Computed values

Within r²SCAN, Rb2NaBiF6 (No. 225) (remark: has imaginary modes) is found to have an electronic part of the relative permittivity (εel) of 2.24, an optical refractive index of 1.50, a Δn of 0.000, a reflectance R (hν < Eg) of 0.040, an αel of 12.6 Å³ per formula unit and a highest polar LO phonon frequency of 428 1/cm.

In2SnMoO8 (No. 65) was studied in r²SCAN (remark: has imaginary modes), where its electronic part of the relative permittivity (εel) equals 5.36, its optical refractive index equals 2.32, its Δn equals 0.340, its reflectance R (hν < Eg) equals 0.157, its αel equals 20.9 Å³ per formula unit and its highest polar LO phonon frequency equals 799 1/cm.

Within HSE06, Ba5Fe4S11 (No. 31) is found to have an electronic part of the relative permittivity (εel) of 5.60, an optical refractive index of 2.37, a Δn of 0.075, a reflectance R (hν < Eg) of 0.165 and an αel of 74.2 Å³ per formula unit.

Within HSE06, SrAgScS3 (No. 11) is found to have an electronic part of the relative permittivity (εel) of 5.96, an optical refractive index of 2.44, a Δn of 0.189, a reflectance R (hν < Eg) of 0.175 and an αel of 19.5 Å³ per formula unit.

As measured, MnO2 (phase not stated) has a refractive index of 2.25 (at 589 nm). manganese dioxide (No. 84) was studied in HSE06, where its electronic part of the relative permittivity (εel) equals 5.09, its optical refractive index equals 2.26, its Δn equals 0.387, its reflectance R (hν < Eg) equals 0.149 and its αel equals 5.74 Å³ per formula unit.

Within r²SCAN, CdSnF6 (No. 148) is found to have an electronic part of the relative permittivity (εel) of 2.21, an ionic permittivity of 3.41, an optical refractive index of 1.49, a Δn of 0.018, a reflectance R (hν < Eg) of 0.038 and an αel of 8.22 Å³ per formula unit.

Within HSE06, ZrVO4 (No. 88) is found to have an electronic part of the relative permittivity (εel) of 5.40, an optical refractive index of 2.32, a Δn of 0.119, a reflectance R (hν < Eg) of 0.159 and an αel of 9.09 Å³ per formula unit.

In experiments on TeO2 (P41212), the refractive index is 2.26 (at 633 nm). In experiments on TeO2 (alpha, tetragonal paratellurite, P41212), the electronic permittivity is 5.38 (single crystal, along c, 300 K, FT-IR reflectance). In experiments on TeO2 (tellurite, Pbca), the size of the birefringence is 0.35 (single crystal, at 671 nm). Within r²SCAN, tellurium dioxide (No. 46) is found to have an electronic part of the relative permittivity (εel) of 4.47, an ionic permittivity of 11.8, an optical refractive index of 2.12, a Δn of 0.373, a reflectance R (hν < Eg) of 0.128 and an αel of 6.50 Å³ per formula unit.

Within r²SCAN, BiCd4O(BO3)3 (No. 8) (remark: has imaginary modes) is found to have an electronic part of the relative permittivity (εel) of 4.00, an optical refractive index of 2.00, a Δn of 0.046, a reflectance R (hν < Eg) of 0.111, an αel of 26.2 Å³ per formula unit and a highest polar LO phonon frequency of 1342 1/cm.

Within HSE06, SrMgAsF (No. 129) is found to have an electronic part of the relative permittivity (εel) of 5.54, an optical refractive index of 2.35, a Δn of 0.398, a reflectance R (hν < Eg) of 0.163 and an αel of 11.9 Å³ per formula unit.

Ba4P2O (I4mm) was studied in HSE06, where its electronic part of the relative permittivity (εel) equals 6.88, its optical refractive index equals 2.62, its Δn equals 0.030, its reflectance R (hν < Eg) equals 0.201 and its αel equals 34.6 Å³ per formula unit.

Within r2SCAN and HSE06, Ba2RuO2Se2 (No. 12) is found to have an electronic part of the relative permittivity (εel) of 6.97, an ionic permittivity of 9.66, an optical refractive index of 2.64, a Δn of 0.713, a reflectance R (hν < Eg) of 0.203 and an αel of 24.7 Å³ per formula unit.

BaMgCo2F8 (No. 2) was studied in r2SCAN+U and HSE06, where its electronic part of the relative permittivity (εel) equals 2.19, its ionic permittivity equals 4.80, its optical refractive index equals 1.48, its Δn equals 0.061, its reflectance R (hν < Eg) equals 0.037 and its αel equals 11.5 Å³ per formula unit.

Within r²SCAN, In2O(PO4) (P-1) is found to have an electronic part of the relative permittivity (εel) of 3.96, an ionic permittivity of 8.20, an optical refractive index of 1.99, a Δn of 0.224, a reflectance R (hν < Eg) of 0.110 and an αel of 11.9 Å³ per formula unit.

rhombohedral AgBiSe2 (R-3m) was studied in r²SCAN, where its electronic part of the relative permittivity (εel) equals 18.7, its ionic permittivity equals 64.9, its optical refractive index equals 4.32, its Δn equals 0.490, its reflectance R (hν < Eg) equals 0.390 and its αel equals 20.3 Å³ per formula unit.

half-Heusler HfPtSn was studied in HSE06, where its electronic part of the relative permittivity (εel) equals 14.0, its optical refractive index equals 3.75, its Δn equals 0.000, its reflectance R (hν < Eg) equals 0.335 and its αel equals 12.4 Å³ per formula unit.